compound & space group & functional & remark & result & experiment \\
\hline
Ru2Si3 & Pbcn & vdW-DF3-opt2 & - & a-axis length 11.099 angstrom; cell parameter along the b axis 8.980 angstrom; cell parameter along the c axis 5.554 angstrom & a = 10.991, b = 8.905, c = 5.495 Å (diffraction, on the paper's own axes) \\
sodium bromate & P2$_1$3 & r2SCAN+D3 & - & a-axis length 6.621 angstrom & a = 6.711 Å (gamma-irradiated to 22.49 Mrad, X-ray symmetric focusing camera) \\
Zn4Si2O7(OH)2·H2O & Imm2 & B3LYP & - & a-axis length 8.519 angstrom; cell parameter along the b axis 10.798 angstrom; cell parameter along the c axis 5.175 angstrom & a = 8.388, b = 10.718, c = 5.131 Å (diffraction, on the paper's own axes) \\
zircon-type YAsO4 & I41/amd & vdW-DF3-opt2 & - & a-axis length 7.068 angstrom; cell parameter along the c axis 6.318 angstrom & a = 7.044, c = 6.248 Å (zircon) \\
B2 MgAg & Pm$\bar{3}$m & AM05 & - & a-axis length 3.289 angstrom & a = 3.31 Å (β', powder, 295 K, slightly Ag-rich, 17.34 wt% Mg, X-ray diffraction) \\
perovskite potassium nickel trifluoride & - & MS2 & - & a-axis length 4.007 angstrom & a = 4.01 Å \\
Heusler Ru2MnSi & Fm-3m & revPBE & - & a-axis length 5.934 angstrom & a = 5.887 Å (powder) \\
orthorhombic potassium thioantimonate & - & PBE+D3 & - & a-axis length 10.566 angstrom; cell parameter along the b axis 11.172 angstrom; cell parameter along the c axis 7.627 angstrom & a = 10.712, b = 11.289, c = 7.705 Å (diffraction, on the paper's own axes) \\
silver & - & HSE06+D3 & - & a-axis length 4.040 angstrom & a = 4.09 Å (fcc, in calcined multiphase oxide composite powder, XRD Rietveld refinement) \\
Cs$_2$ZnSn$_3$Se$_8$ & P2$_1$2$_1$2$_1$ & PBE & it relaxed far from the starting structure & a-axis length 7.944 angstrom; cell parameter along the b axis 13.715 angstrom; cell parameter along the c axis 18.891 angstrom & a = 7.815, b = 12.653, c = 18.375 Å (293 K, diffraction, on the paper's own axes) \\
β-ruthenium tetraphosphide & P$\bar{1}$ & r²SCAN & - & a-axis length 4.732 angstrom; cell parameter along the b axis 7.170 angstrom; cell parameter along the c axis 7.548 angstrom; unit-cell parameter α 111.10 degrees; angle between the a and c axes 90.37 degrees; interaxial angle gamma 100.52 degrees & a = 4.713 Å (diffraction, on the paper's own axes) \\
osmium dioxide & P4$_2$/mnm & HSE06+D3 & - & a-axis length 4.476 angstrom; cell parameter along the c axis 3.162 angstrom & a = 4.51, c = 3.19 Å (tetragonal) \\
rhodium triantimonide & Im$\bar{3}$ & r2SCAN+rVV10 & - & a-axis length 9.276 angstrom & a = 9.232 Å (CoAs3 type) \\
Nb$_3$Se$_5$Cl$_7$ & P2$_1$/m & rVV10 & - & a-axis length 7.631 angstrom; cell parameter along the b axis 12.823 angstrom; cell parameter along the c axis 8.059 angstrom; angle between the a and c axes 106.43 degrees & - \\
B2 YAg & - & rev-vdW-DF2 & - & a-axis length 3.610 angstrom & a = 3.619 Å (300 K) \\
Ba3NiSb2O9 & P63mc & PBEsol & - & a-axis length 5.772 angstrom; cell parameter along the c axis 14.307 angstrom & a = 5.837, c = 14.392 Å (hexagonal elpasolite, X-ray diffraction) \\
CdCl2-type nickel iodide & - & revTPSS & it relaxed far from the starting structure & a-axis length 3.912 angstrom; cell parameter along the c axis 25.809 angstrom & a = 3.892 Å (CdCl2 type) \\
wolframite-type nickel tungstate & - & r2SCAN0 & - & a-axis length 4.592 angstrom; cell parameter along the b axis 5.643 angstrom; cell parameter along the c axis 4.878 angstrom; angle between the a and c axes 89.91 degrees & a = 4.599, c = 4.907 Å (monoclinic wolframite, diffraction, on the paper's own axes) \\
BaCuB$_2$O$_5$ & C2 & r2SCAN+rVV10 & - & a-axis length 6.475 angstrom; cell parameter along the b axis 9.129 angstrom; cell parameter along the c axis 3.941 angstrom; angle between the a and c axes 96.16 degrees & a = 6.485, b = 9.165, c = 3.971 Å (on the paper's own axes) \\
β-silver telluride & - & r2SCAN0 & - & a-axis length 8.048 angstrom; cell parameter along the b axis 4.498 angstrom; cell parameter along the c axis 9.037 angstrom; angle between the a and c axes 121.74 degrees & a = 8.162, b = 4.467, c = 8.973 Å (monoclinic beta phase, P21/c setting, on the paper's own axes) \\
V2C & Pbcn & r2SCAN+D3 & - & a-axis length 4.489 angstrom; cell parameter along the b axis 5.713 angstrom; cell parameter along the c axis 4.979 angstrom & a = 4.567, b = 5.744, c = 5.026 Å (diffraction, on the paper's own axes) \\
Cs$_4$Ge(P$_2$Se$_6$)$_2$ & Pca2$_1$ & vdW-DF3-opt2 & - & a-axis length 14.212 angstrom; cell parameter along the b axis 7.478 angstrom; cell parameter along the c axis 24.523 angstrom & a = 14.327, b = 7.62, c = 24.63 Å (293 K, diffraction, on the paper's own axes) \\
Y$_5$Pb$_3$ & P6$_3$/mcm & PBE & - & a-axis length 9.071 angstrom; cell parameter along the c axis 6.658 angstrom & - \\
WOCl4 & I4 & revPBE+D3 & D3 may have made this false & a-axis length 8.398 angstrom; cell parameter along the c axis 3.944 angstrom & a = 8.48, c = 3.99 Å \\
potassium lutetium tungstate & C2/c & r2SCAN+rVV10 & - & a-axis length 10.542 angstrom; cell parameter along the b axis 10.196 angstrom; cell parameter along the c axis 7.450 angstrom; angle between the a and c axes 130.65 degrees & a = 10.576, b = 10.214, c = 7.487 Å (single crystal, single-crystal X-ray diffraction, on the paper's own axes) \\
indium fluoride & R$\bar{3}$c & PBEsol & - & a-axis length 5.418 angstrom; cell parameter along the c axis 14.446 angstrom & a = 5.419, c = 14.43 Å (VF3 type) \\
wulfenite (lead molybdate) & I4$_1$/a & r2SCANh & - & a-axis length 5.447 angstrom; cell parameter along the c axis 12.047 angstrom & a = 5.41, c = 12.08 Å \\
Tl$_2$Hg$_3$S$_4$ & C2/c & PBE & it relaxed far from the starting structure & a-axis length 12.131 angstrom; cell parameter along the b axis 6.759 angstrom; cell parameter along the c axis 13.827 angstrom; angle between the a and c axes 109.57 degrees & - \\
Mn$_3$Ta$_2$O$_8$ & I4$_1$/a & PBEsol & - & a-axis length 11.171 angstrom; cell parameter along the c axis 9.745 angstrom & a = 11.213, c = 9.772 Å (100 K, diffraction) \\
Ca4PrO(BO3)3 & Cm & PBE+D3 & - & a-axis length 8.141 angstrom; cell parameter along the b axis 16.025 angstrom; cell parameter along the c axis 3.614 angstrom; angle between the a and c axes 101.32 degrees & a = 8.135, b = 16.067, c = 3.602 Å (295 K, powder XRD, on the paper's own axes) \\
Zn$_2$Mo$_3$O$_8$ & P6$_3$mc & PBEsol & - & a-axis length 5.746 angstrom; cell parameter along the c axis 9.919 angstrom & a = 5.759, c = 9.903 Å (diffraction) \\
tetragonal lanthanum oxychloride & P4/nmm & HSE06 & - & a-axis length 4.106 angstrom; cell parameter along the c axis 6.952 angstrom & a = 4.11, c = 6.87 Å (PbFCl type) \\